First-principles data

When YB₆ (No. 221) is calculated with HSE06+D3, the volume is 9.5 Å³ per atom.
In the lab, Os2Si3 (Pbcn) shows a volume of 13.74 Å³/atom (diffraction). When Os₂Si₃ (No. 60) is calculated with r2SCAN+D4, the volume is 13.9 Å³ per atom.
Experimentally, YAu (Pm-3m) has a volume of 22.54 Å³/atom (diffraction). When CsCl-type YAu is calculated with DFT (r2SCAN), the volume is 23.0 Å³ per atom.
We ran BEEF-vdW on anglesite (PbSO₄) (No. 62) and found that its volume is 14.2 Å³ per atom.
In the lab, BaHgS2 (Pmc21) shows a volume of 27.86 Å³/atom (296 K, diffraction). We ran HSE06+D3 on BaHgS₂ (No. 26) and found that its volume is 26.8 Å³ per atom.
In the lab, Tl4Nb2S11 (P-1) shows a volume of 25.44 Å³/atom (diffraction). When Tl₄Nb₂S₁₁ (No. 2) is calculated with rVV10, the volume is 26.2 Å³ per atom.
Experiment gives NaMnF3 (Pnma) a volume of 12.76 Å³/atom (diffraction). We ran revTPSS on NaMnF3 (Pnma) and found that its volume is 12.9 Å³ per atom.
When CsYZnSe3 (Cmcm) is measured, the volume is 29.82 Å³/atom (153 K, diffraction). When CsYZnSe₃ (No. 63) is calculated with rev-vdW-DF2, the volume is 29.7 Å³ per atom.
When Li2In2SiS6 (Cc) is measured, the volume is 21.87 Å³/atom (296 K, diffraction). We ran hybrid DFT (HSE06) on Li₂In₂SiS₆ (No. 9) and found that its volume is 22.5 Å³ per atom.
As measured, CsAuCl3 (I4/mmm) has a volume of 30.49 Å³/atom (diffraction). When tetragonal CsAuCl₃ perovskite (No. 139) is calculated with BLYP, the volume is 36.4 Å³ per atom.
As measured, Ag3CuS2 (I41/amd) has a volume of 18.41 Å³/atom (diffraction). When jalpaite Ag₃CuS₂ is calculated with r2SCAN+D4, the volume is 17.7 Å³ per atom.
Experimentally, Cd4P2I3 (Pbca) has a volume of 28.83 Å³/atom (diffraction). When Cd₄P₂I₃ (No. 61) is calculated with RPBE, the volume is 32.1 Å³ per atom.
Experimentally, MgCr2O4 (Fd-3m) has a volume of 10.33 Å³/atom (diffraction). We ran SCAN on CaTi2O4-type MgCr₂O₄ and found that its volume is 9.3 Å³ per atom.
When SrHI3O9 (P21/c) is calculated with r2SCAN+D3, the volume is 14.6 Å³ per atom.
In experiments on CuI (F-43m), the volume is 27.74 Å³/atom (diffraction). When γ-CuI (F-43m) is calculated with r2SCAN+rVV10, the volume is 26.7 Å³ per atom.
When Hf₂InC MAX phase is calculated with DFT-PBEsol, the volume is 17.2 Å³ per atom.